{"formula": "monoclinic strontium zinc arsenide (Sr2Zn2As3)", "sg": "C2/m", "case": "biaxially strained by -2.4% in the (001) plane", "xc": "DFT-HSE06", "calculated smallest direct gap [eV]": 0.645}
{"formula": "orthorhombic intermetallic TaW7", "sg": "Cmmm", "xc": "LAK", "remark": "doubtful: it includes the strain energy of another functional's geometry", "energy relative to the Immm structure [meV/atom]": 3.38}
{"formula": "SiH8", "sg": "I-4m2", "case": "at 1 GPa", "xc": "HSE06+D3", "change in volume [%]": -16.74}
{"formula": "orthorhombic strontium manganese iridium arsenide (SrMnIrAs2)", "sg": "F222", "case": "-0.8% uniaxial strain parallel to [001]", "xc": "PBEsol+DMFT", "largest lasting moment of a d shell in the paramagnet [μB]": 2.423, "largest instantaneous moment of a d shell [μB]": 2.901}
{"formula": "Cs2MnF4", "sg": "I4/mmm", "xc": "HISS", "remark": "not the ground state", "bulk modulus [GPa]": 35}
{"formula": "monoclinic SSe3Zr5", "sg": "Cm", "xc": "optPBE-vdW", "density of states within about 0.2 eV of the Fermi level [states/eV per atom]": 0.663}
{"formula": "hexagonal lithium aluminate (LiAlO2)", "sg": "P6_3/mmc", "measured": "LiAlO2 (P41212): volume = 10.52 Å³/atom (diffraction)", "xc": "PBEsol+D3", "volume [Å³/atom]": 9.8}
{"formula": "tetragonal intermetallic Pt8Cu", "sg": "I4/mmm", "xc": "EAM (force field)", "elastic constant C44 [GPa]": 91.53, "Poisson's ratio (Hill average)": 0.381, "longitudinal speed of sound in a polycrystal [km/s]": 4.276, "transverse speed of sound in a polycrystal [km/s]": 1.875, "elastic Debye temperature [K]": 258.2}
{"formula": "aluminum nitride (AlN)", "xc": "TM", "electron effective mass [m_e]": 0.30}
{"formula": "tetragonal lithium zinc oxide (Li10Zn4O9)", "sg": "P4_2/nmc", "case": "(001) in-plane biaxial strain of +1.5%, no out-of-plane cell relaxation", "xc": "r2SCAN+D3(BJ)-ATM", "electron effective mass [m_e]": 0.52}
{"formula": "magnesium oxide (MgO)", "measured": "bulk modulus = 163 GPa (300 K, adiabatic)", "xc": "DFT (LDA)", "bulk modulus [GPa]": 173}
{"formula": "monoclinic strontium molybdenum oxide (Sr2Mo3O8)", "sg": "C2/m", "case": "using the Sr2Ti3O8 cell parameters", "xc": "DFT-PBEsol", "remark": "doubtful: a control may not isolate what it is meant to, or may not be quite as described", "density of states within about 0.4 eV of the Fermi level [states/eV per atom]": 0.599}
{"formula": "triclinic CH3N3O2S", "sg": "P-1", "case": "+3% uniaxial strain parallel to [001]", "xc": "r2SCAN+rVV10", "electron effective mass [m_e]": 5.56}
{"formula": "cubic intermetallic LiMgPtPb", "sg": "F-43m", "xc": "RPA@r2SCAN", "remark": "doubtful: it includes the strain energy of another functional's geometry", "formation energy [eV/atom]": -0.51}
{"formula": "orthorhombic intermetallic WRu6Ti5", "sg": "Cmmm", "xc": "DFT-r2SCAN", "density of states within about 0.4 eV of the Fermi level [states/eV per atom]": 0.675}
{"formula": "Sn4Pb2STe5", "sg": "P3m1", "case": "-1.5% uniaxial strain along [11-20]", "xc": "mBEEF", "energy relative to the unstrained cell [meV/atom]": -2.495, "uniaxial stress, positive in tension [GPa]": -0.692}
{"formula": "rhombohedral sodium cadmium iodide (NaCdI3)", "sg": "R-3", "xc": "MACE-MPA-0 (machine-learned potential)", "lowest optical phonon at the zone centre (negative if imaginary) [cm⁻¹]": 34.52}
{"formula": "trigonal AlBGa4N6", "sg": "P3m1", "xc": "DFT-PBEsol", "lowest optical phonon at the zone centre (negative if imaginary) [cm⁻¹]": 76.10, "mean electronic relative permittivity": 5.515, "long-wavelength refractive index (mean over directions)": 2.349, "birefringence (extraordinary less ordinary index)": -0.018}
{"formula": "Na2BePbP2", "sg": "P3m1", "case": "-3% biaxial strain in the (0001) plane, other dimensions held", "xc": "B1WC", "calculated band gap [eV]": 0.70}
{"formula": "tetragonal intermetallic Mn2CoGa3", "sg": "P4/mmm", "xc": "DFT-r2SCAN", "volume [Å³/atom]": 13.0}
{"formula": "trigonal intermetallic RuAl4Ni5", "sg": "P3m1", "xc": "AM05", "magnetic moment [μB/atom]": 0.18}
{"formula": "monoclinic Al4In2PSb5", "sg": "Cm", "case": "biaxially strained by -1.2% in the (001) plane", "xc": "ωB97X", "calculated smallest direct gap [eV]": 5.328}
{"formula": "monoclinic benzene (C6H6)", "case": "biaxially strained by -3% in the (001) plane", "xc": "PBEsol+D3(BJ)", "calculated smallest direct gap [eV]": 4.417}
{"formula": "beta-CdO4U", "case": "+1.6% uniaxial strain parallel to [001]", "measured": "unstrained CdO4U (Cmmm): volume = 14.09 Å³/atom (diffraction)", "xc": "BEEF-vdW", "volume [Å³/atom]": 15.0}
{"formula": "rhombohedral Al3As4B", "sg": "R3m", "xc": "DFT-HSE06", "calculated band gap [eV]": 1.14}
{"formula": "Sn4Ge2S3Te3", "sg": "P2/m", "case": "at 6 GPa", "xc": "WC", "calculated band gap [eV]": 0.00}
{"formula": "triclinic cadmium gold fluoride (CdAuF5)", "sg": "P-1", "case": "biaxially strained by -2.25% in the (001) plane", "xc": "DFT-HSE06", "volume [Å³/atom]": 17.1}
{"formula": "Ba2CoZnN2", "sg": "Pmmm", "xc": "DFT-PBEsol", "magnetic moment [μB/atom]": 0.00}
{"formula": "orthorhombic hafnium zirconium nitride (HfZr2N)", "sg": "Immm", "case": "biaxially strained by +0.75% in the (001) plane", "xc": "TM", "density of states within about 0.2 eV of the Fermi level [states/eV per atom]": 0.528, "mean Fermi velocity [10⁵ m/s]": 3.771}
{"formula": "AuBe5-type Ni5U", "case": "biaxially strained by +1.5% in the (111) plane", "xc": "DFT-r2SCAN", "energy relative to the unstrained cell [meV/atom]": 5.638, "mean in-plane stress, positive in tension [GPa]": 4.770}
{"formula": "Lu2Mo2C3", "sg": "C2/m", "case": "-0.75% biaxial strain in the (001) plane", "xc": "OFR2", "density of states within about 0.2 eV of the Fermi level [states/eV per atom]": 0.310}
{"formula": "trigonal Cd3S3TeZn", "sg": "P3m1", "case": "at 3 GPa", "xc": "Stillinger-Weber (force field)", "volume [Å³/atom]": 24.4}